Computed values

Bi7Ta3O18 [#12] | DFT-r2SCAN | volume per atom: 14.6 A^3/atom [measured: volume 14.47 Å³/atom (293 K, diffraction)]
KLi4Sb4 [Immm] | r²SCAN+rVV10 | ωp,min over all directions: 3.07 eV | maximum plasma frequency over all directions: 7.94 eV | square root of the Fermi-surface average of v_F²: 10.22 10⁵ m/s | resistivity–MFP product: 19.9 10⁻¹⁶ Ω m² | minimum ρλ over the transport axes: 10.3 10⁻¹⁶ Ω m² | ρλ along the worst axis: 40.2 10⁻¹⁶ Ω m²
HfGe [#225], element: Ge | PBEsol, harmonic | single-axis r.m.s. vibration amplitude of germanium at 298 K calculated with the PBEsol functional: 0.072 Å
Na4Ba5W7O28 [#81] | DFT-r2SCAN | net magnetic moment μ: 0.00 μB/atom
Li4Si2H [#65] | DFT-r2SCAN | theoretical density: 1.55 g/cm^3 | signed distance to the hull of all other phases (positive above): -3 meV atom⁻¹ | crystal binding energy relative to isolated atoms: 2.88 eV/atom | DOS at EF: 0.08 per eV per atom
barium metatantalate (BaTa2O6) [#123] | DFT-r2SCAN | theoretical density: 7.77 g/cm^3 | signed distance to the hull of all other phases (positive above): 56 meV atom⁻¹ | crystal binding energy relative to isolated atoms: 7.12 eV/atom [measured: BaTa2O6 (hexagonal, P6/mmm): density 7.65 g/cm³ (experimental density)]
Ba2Cu3Ag [#25] | DFT-r2SCAN | volume per atom: 25.9 A^3/atom
TlBi2 [#191] | r²SCAN, for the best-conducting or the mean polarisation | lowest plasmon energy (best-conducting or mean polarization): 11.59 eV
Zn3PI3 [#6] | r²SCAN, of the electrons alone, at long wavelengths | birefringence Δn: 0.038 | optical index n: 2.340
CuS [P-3m1] | DFT-r2SCAN | E_form: -0.29 eV/atom [measured: CuS (hexagonal, P63/mmc): formation enthalpy -53 kJ/mol]
Ca3H4Br2 [#139] | DFT-HSE06 | calculated band gap: 2.81 eV
Li5S2Cl [#160] | DFT-r2SCAN | volume per atom: 16.8 A^3/atom
MnRhZn2 [#225] | DFT-r2SCAN | E_form: -0.37 eV/atom
ScTiIr5P2 [#123] | DFT-r2SCAN | net magnetic moment μ: 0.00 μB/atom
CuHgAlCl6 [#5] | r²SCAN+D4 | E_form: -1.21 eV/atom
SrAl2Si2 [#164] | r²SCAN+rVV10 | theoretical density: 2.92 g/cm^3 | signed distance to the hull of all other phases (positive above): -57 meV atom⁻¹ | crystal binding energy relative to isolated atoms: 4.17 eV/atom | DOS at EF: 0.09 per eV per atom
CaPbS2 [#166] | DFT-r2SCAN | calculated min. direct gap: 2.16 eV
Ca2(CN2)I2 [#12] | rev-vdW-DF2 | E_form: -1.26 eV/atom
tetraindium tritelluride (In4Te3) [#58] | r²SCAN+rVV10 | net magnetic moment μ: 0.00 μB/atom
NaTaB4 [#191] | DFT-r2SCAN | volume per atom: 10.2 A^3/atom
K2Ag2SnTe4 [#42] | r²SCAN+rVV10 | E_form: -0.59 eV/atom
K3TlF4 [I4/mmm] | a calculation of effective masses (r²SCAN on HSE06's structure, without spin-orbit coupling) | average effective mass of holes: 0.83 m₀ | DOS effective mass of electrons mde: 3.01 m₀ | smallest principal value of the conduction-band effective mass tensor: 0.72 m₀ | electron effective mass in the heaviest direction: 2.55 m₀ | CB to CB+1 separation ΔE at the CBM k-point: 0.71 eV | density of states effective mass of holes mdh: 2.00 m₀
GaAlP2S8 [#16] | DFT-HSE06 | calculated min. direct gap: 3.85 eV
Th2CPo [#166] | phonons alone in PBEsol, at 300 K | electronic mean free path ℓ at T = 300 K: 12.5 nm
potassium metaaluminate (KAlO2) [#122] | DFT-r2SCAN | total (electronic + ionic) dielectric constant: 8.0
K2SrCu [#166] | DFT-PBEsol | theoretical density: 2.00 g/cm^3 | DOS at EF: 0.60 per eV per atom
ScZrN [#160] | DFT-PBEsol | ω_log: 29.0 meV | λ × mean-squared phonon energy: 381 meV²
RbCeNi2As2 [#164] | DFT-PBEsol | intrinsic (phonon-limited) resistivity along the easy transport direction at 300 K: 22.20 μΩ-cm | ratio of the largest to the smallest principal resistivity: 447.37 | resistivity due to phonon scattering at 77 K, calculated with Ziman's formula: 5.78 μΩ-cm | temperature coefficient of resistivity (TCR) due to electron-phonon scattering at 300 K: 0.36 % per K | electron mean free time in the Drude model at 300 K: 23.4 fs | unscreened plasma energy ħω_p calculated with the PBEsol functional: 2.51 eV
ringwoodite (dimagnesium silicate), temperature: 300, bands: hse06, carriers: electrons, doping: 19 | perturbation theory (r²SCAN) | ion-clamped dielectric constant passed to AMSET: 2.9
Rb3InAs2 [#166] | r²SCAN+rVV10 | volume per atom: 41.7 A^3/atom
Mo2CCl2 [P-3m1] | DFT-HSE06 | calculated min. direct gap: 1.48 eV
K2CaCu3Sb3 [#193] | DFT-r2SCAN | volume per atom: 26.9 A^3/atom